Computed values

Formula  Space group  Case  Method  Remark  Result  experiment
fct CoPt  -  biaxial ε∥ = +1.5%, (001) plane  OFR2  -  near-Fermi-level density of states (DOS, window half-width ≈ 0.2 eV) 0.978 states/eV per atom; average vF 3.958 10⁵ m/s; near-EF spin polarization -60.02 %; max. atomic spin moment ms 1.956 μ_B; energy relative to the unstrained structure 6.635 meV atom⁻¹; average in-plane stress (tensile positive) 5.432 GPa  CoPt (P4/mmm): ordered moment = 1.7 μB (for Co, on a powder)
KAgPtF6  P312  -  r2SCAN meta-GGA  doubtful  electron band mass 4.86 m0  -
CI3F  Pnma  -  mBEEF  -  calculated Eg (direct) 2.350 eV  -
VMnPt4Al2  P4mm  +1.5% [100]/[001] shear strain  r2SCAN meta-GGA  -  near-Fermi-level density of states (DOS, window half-width ≈ 0.4 eV) 0.386 states/eV per atom; max. atomic spin moment ms 3.912 μ_B  -
Sr3Mg3In2Ga  P-62m  -  PET-OMAD-S (machine-learned potential)  -  c44 29.92 GPa; VRH Poisson's ratio 0.315; polycrystalline longitudinal elastic wave velocity vl 3.481 km/s; isotropic aggregate VS 1.811 km/s; θD from elastic constants 197.1 K  -
CaGe4O9  C2  biaxial ε∥ = +0.5%, (010) plane  GW (G0W0@r2SCAN)  -  calculated band gap Eg 5.75 eV  -
Rb2PdSSe  C2/m  C2/m order with 50% unlike pairs  PET-MAD-S 1.6 (machine-learned potential)  -  B0 33 GPa  -
CdLaAu2Zn2  P-3m1  -  HISS  -  mean atomic volume 20.9 Å³ per atom  -
Ag2S3  R-3m  -  rVV10  -  mean atomic volume 18.8 Å³ per atom  -
K2CdSiTe4  I-42m  biaxial ε∥ = +3%, (110) plane  r2SCAN meta-GGA  -  calculated band gap Eg 1.45 eV  -
ordered SnSe0.5Te0.5  Pmn2_1  -  HSE06 hybrid DFT  -  calculated band gap Eg 0.80 eV  -
Ca2NbBiO6  R3  -  HSE06 hybrid DFT  -  onset of the high-absorption region (α ≥ 10/μm) 4.115 eV; spectral reflectance at 589 nm 14.04 %; refractive index at a wavelength of 589 nm 2.198; k at 589 nm 0.000; refractive index at a wavelength of 193 nm 2.503; k at 193 nm 1.325  -
Rb2TlTb3S6  C2/m  at 0.5 GPa  HSE06 hybrid DFT  -  magnetic moment 1.50 μ_B/atom  -
C6H9AlF3NO  P2_1/c  -  rVV10  -  G_Hill 4.42 GPa; aggregate Young's modulus Y (VRH) 11.77 GPa; VRH Poisson's ratio 0.332  -
β-manganese monoboride  -  biaxially strained by +1.5% in the (010) plane, cell otherwise fixed  SCAN  -  magnetic moment 1.06 μ_B/atom  unstrained MnB (Pnma): saturation moment per atom = 0.96 μB (0 K)
Ti2SiMoC4  P3m1  biaxial ε∥ = -1%, (0001) plane  MACE-MPA-0 (machine-learned potential)  -  energy relative to the unstrained structure 2.328 meV atom⁻¹; average in-plane stress (tensile positive) -3.050 GPa  -
SrZrSb  I4/mmm  +1.2% biaxial strain in the (001) plane  r2SCAN meta-GGA  -  mean atomic volume 30.2 Å³ per atom  -
Na2LaInSe4  P2/m  -  WC  -  electron band mass 0.12 m0  -
ordered MoSn0.5Si0.5  R3m  -  PET-OMat-S (machine-learned potential)  -  B0 162 GPa  -
MgZn2O3  P-3m1  biaxial ε∥ = -0.8%, (0001) plane  DD-r2SCANH  -  calculated Eg (direct) 4.274 eV  MgZn2O3 (alloy, P63mc): band gap = 3.99 eV (film, optical transmission)
Ti2Nb2Si3  R-3m  -  OFR2  -  mean atomic volume 16.8 Å³ per atom  -
AuIn2  Fm-3m  +5.4% [001]/[110] shear strain  r2SCAN+SOC  -  calculated band gap Eg 0.00 eV  unstrained AuIn2 (Fm-3m): band gap = 0 eV (a metal, no gap)
NbVZr2Ti4As4  Amm2  -  DFT (PBEsol)  -  near-Fermi-level density of states (DOS, window half-width ≈ 0.4 eV) 0.758 states/eV per atom; near-EF spin polarization 10.24 %; max. atomic spin moment ms 1.127 μ_B  -
GaAl3P3As  P3m1  -  PBEsol+D3(BJ)  -  c33 174.9 GPa; c44 34.35 GPa; VRH Poisson's ratio 0.288; Vickers hardness HV from an empirical formula 6.518 GPa; polycrystalline longitudinal elastic wave velocity vl 6.729 km/s; isotropic aggregate VS 3.669 km/s  -